{"formula": "RhSc2Zn", "sg": "No. 123", "xc": "PET-OMat-S (machine-learned potential)", "mean atomic volume [Å3/atom]": 18}
{"formula": "AsLiSr", "sg": "No. 62", "xc": "PBEsol", "mean atomic volume [Å3/atom]": 23, "experimental value": "volume = 23.13 Å³/atom (295 K, diffraction)"}
{"formula": "Li2YLuF8", "sg": "I-4", "xc": "WC", "mean atomic volume [Å3/atom]": 12}
{"formula": "Ti2Ir2SiGe", "sg": "P-6m2", "xc": "mBEEF", "mean atomic volume [Å3/atom]": 14}
{"formula": "CoPtSi2", "sg": "P21", "xc": "r2SCAN", "mean atomic volume [Å3/atom]": 13}
{"formula": "Au3Sc", "sg": "No. 59", "xc": "TM", "mean atomic volume [Å3/atom]": 18}
{"formula": "AlMg3Zn", "sg": "No. 12", "xc": "r2SCAN", "mean atomic volume [Å3/atom]": 20}
{"formula": "As2Pd5Sn", "sg": "No. 71", "xc": "PBEsol", "mean atomic volume [Å3/atom]": 17}
{"formula": "Mg2AlIn3Te8", "sg": "C2", "xc": "HSE06", "mean atomic volume [Å3/atom]": 35}
{"formula": "Mo6VW5", "sg": "No. 71", "xc": "PET-OMAD-S (machine-learned potential)", "mean atomic volume [Å3/atom]": 15}
{"formula": "KYSiSe3S", "sg": "P21", "xc": "HSE06", "mean atomic volume [Å3/atom]": 28}
{"formula": "AlInPd6", "sg": "No. 225", "xc": "SevenNet-0 (machine-learned potential)", "mean atomic volume [Å3/atom]": 16}